First-principles data

YNi3B2 in P6/mmm by r2SCAN -> shear modulus of elasticity 96 GPa, elastic modulus 249 GPa
La2MgTiO6 in I4/m by HSE06 -> formation energy -3.38 eV per atom
Cr2VMoO8 in Imm2 by r²SCAN+U fit to orders, mean field -> mean-field Curie temperature from energy mapping 247 K
C5N3Cl3 in Cmcm by r²SCAN+D4 -> formation energy 0.10 eV per atom
TlSbSe2 in P-1 by r²SCAN+rVV10 -> average volume per atom 29.1 Å3/atom [experiment: TlSbSe2 (Cmmm): volume = 28.21 Å³/atom (diffraction)]
Ac7CoN2 in P-3m1 by r2SCAN -> formation energy -0.51 eV per atom
delafossite AgAlO2 in R-3m by HSE06 -> computed Eg (direct) 4.15 eV
LuSbO4 in I4_1/a by r2SCAN -> density 8.26 g/cm^3, atomization energy per atom 5.58 eV per atom
NbMo2O6 in P4_2/mnm by r2SCAN -> net magnetization 0.00 μ_B/atom
Be9Al2As8 in P-4 by r2SCAN -> density 3.91 g/cm^3, atomization energy per atom 3.62 eV per atom
Li4V2O7 in P1 by r²SCAN+U -> net magnetization 0.00 μ_B/atom
ScCoSn in P42/mmc, transition: Néel by r²SCAN linear response -> Weiss constant θ from linear-response Jij -240 K, magnon band width W_mag (linear-response method) 343 meV, spin-wave speed c from linear-response exchange parameters 117.3 km/s
ThAu2In in Fm-3m by r2SCAN -> density 13.49 g/cm^3, decomposition energy (negative if stable) -44 meV per atom, atomization energy per atom 4.49 eV per atom, DOS at EF 0.48 per eV per atom
Zr2SiB2 in P-6m2 by PBE -> net magnetization 0.00 μ_B/atom
LiF in P4_2/mnm, compare: structure by RPBE against the same structure -> RPBE energy relative to the lower-energy structure reported for its trial -33 meV per atom
Tl2VF6 in C2/m by r²SCAN+U -> average volume per atom 15.9 Å3/atom
NiCl2 in Fd-3m by r²SCAN+U -> density 3.53 g/cm^3 [experiment: NiCl2 (R-3m): density = 3.55 g/cm³]
InN in P6_3/mmc by r2SCAN -> computed band-gap energy 0.00 eV [experiment: InN (wurtzite, P63mc): band gap = 0.67 eV (300 K)]
In3Ta5O17 in P-1 by r2SCAN -> average volume per atom 12.1 Å3/atom
TmMgGa in P-62m by PBE -> density 6.62 g/cm^3, decomposition energy (negative if stable) -32 meV per atom, DOS at EF 0.13 per eV per atom
Na2Pb6Te7 in Fm-3m by r²SCAN+rVV10 -> average volume per atom 34.6 Å3/atom
RbCrSe2 in R3m by r2SCAN -> average volume per atom 24.9 Å3/atom
Re3Se4Cl in P-1 by PBE -> net magnetization 0.00 μ_B/atom
Ra2MnSiO6 in Pmc2_1 by r²SCAN+U -> density 6.51 g/cm^3, decomposition energy (negative if stable) 54 meV per atom